DFT results

formula, space group, case, theory, remark, result, expt.
Zn₂Ni₂NbTi, P3̄m1, 20 GPa, HSE06, -, volume 12.2 Å³/atom, -
AlIn₂ScN₄, Cmmm, 4.5 GPa, HSE06, -, longest distance from N to its first shell of neighbours 2.348 Å; change in volume -1.988 %, -
ZnCdK₂P₂, P6̄m2, -, HSE06, -, lattice constant a 4.264 Å; lattice constant c 10.15 Å; density 3.304 g/cm³; mean distance to the nearest neighbour 2.813 Å, -
NaScF₄, P4/mmm, -, DD-PBE0, -, calculated smallest direct gap 11.17 eV, -
YHCl₂, P6₃/mmc, -, rVV10, -, lowest optical phonon at the zone centre (negative if imaginary) 26.26 cm⁻¹, -
ZrSrGe₂O₇, C2, -, SevenNet-l3i5 (machine-learned potential), -, bulk modulus 111 GPa, -
silver orthothiophosphate (Ag₃PS₄), P4̄3m, "+1.5% (111) biaxial strain, out-of-plane dimension fixed", r²SCAN, -, calculated smallest direct gap 1.161 eV, "unstrained Ag3PS4 (Pmn21): optical gap 2.43 eV (at room temperature, by diffuse reflectance)"
Hg4SSe2Te, P-4m2, -, PBEsol+U+SOC, without LO-TO splitting, highest zone-center phonon 224 cm-1, -
WCoNiSi3, Pmm2, -, HSE06, -, density of states within about 0.4 eV of the Fermi level 0.425 states/eV per atom, -
L12 Ni3Pd, Pm-3m, -, HISS, -, lowest optical phonon at the zone centre (negative if imaginary) 151.4 cm⁻¹, -
Ag₂Sr₂AsPO₈, Amm2, -, DD-RSH-CAM, doubtful: the differences between the cells may be largely numerical noise or rounding, calculated band gap 5.47 eV, -
MnSi₄, Im3̄m, -, HSE06, -, magnetic moment 0.51 μB/atom, -
PbSn₂Ca₃Te₆, C2/m, -, r²SCAN, -, electron effective mass 0.13 m_e, -
In₂CuAuS₄, I4̄, -, PBEsol, -, formation energy -0.41 eV/atom, -
Ni₂TiSi, P6₃/mmc, -, r²SCAN, -, calculated band gap 0.00 eV, -
Ga₂Pt₂CaSr, P3̄m1, constrained to the SrYPt₂Ga₂ lattice, AM05, -, density of states within about 0.2 eV of the Fermi level 0.598 states/eV per atom, -
Hf2Pt3, I4/mmm, -, PBEsol, -, formation energy -1.09 eV/atom, -
AlGa₃AsSb₃, P3m1, -, PET-OMAD-S (machine-learned potential), without LO-TO splitting, highest zone-center phonon 320 cm-1, -
Sc₂AsTe, P6₃/mmc, (0001) in-plane biaxial strain of -2%, r²SCAN, -, lowest optical phonon at the zone centre (negative if imaginary) 82.66 cm⁻¹, -
SnSi2, P3m1, +3.6% biaxial strain in the (0001) plane, GFN1-xTB (tight binding), -, volume 26.5 Å³/atom, -
HgMgS₂, Pmn2₁, constrained to the MgHgSe₂ lattice, HSE06, -, lowest optical phonon at the zone centre (negative if imaginary) 26.49 cm⁻¹, -
Au₂La₂S₅O, P1, -, PBEsol, -, longitudinal speed of sound in a polycrystal 3.658 km/s; transverse speed of sound in a polycrystal 1.644 km/s; elastic Debye temperature 197.2 K, -
strontium metatantalate (SrTa₂O₆), P4/mmm, -, r2SCANh, -, volume 13.6 Å³/atom, SrTa2O6 (Pnma): volume 13.12 Å³/atom (diffraction)
AlGa₂In₂As₅, I4̄m2, -, HSE06, -, volume 25.0 Å³/atom, -